Computed values

- Cu1 Nb2 O6 (P4₂/mnm, No. 136): GW (G0W0 from r2SCAN) calculated energy band gap 1.70 eV [observed: Cu1 Nb2 O6 (phase not stated): band gap = 1.9 eV (powder, p-type, solution combustion synthesis, calcined at 600 C)]
- Ba2 Sr1 Te4 Y1 (P2/m, No. 10): HSE06 electronic density of states near the Fermi level (within about 0.2 eV) 0.282 states/eV per atom, polycrystalline shear modulus in the Voigt-Reuss-Hill approximation 22.55 GPa, VRH-averaged elastic modulus E 56.66 GPa, ν (Hill average) 0.256, longitudinal sound velocity v_l (polycrystalline) 3.589 km/s, transverse acoustic velocity v_T in polycrystalline form 2.054 km/s
- 1T-NbS2 (P-3m1): r2SCAN+D3(BJ) lattice parameter a 3.365 Å, c 5.866 Å, volumetric mass density 4.534 g/cc, mean NN distance 2.471 Å, minimum first-shell distance around S 2.471 Å, longest S–neighbour distance in the first coordination sphere 2.471 Å [observed: NbS2 (P-3m1): a = 3.42, c = 5.938 Å (film, 293 K, synchrotron powder XRD); NbS2 (rhombohedral, R3m): density = 4.4 g/cm³ (298 K)]
- VCdBr4 (C2/m), spins 120° spiral: rVV10 mean NN distance 2.689 Å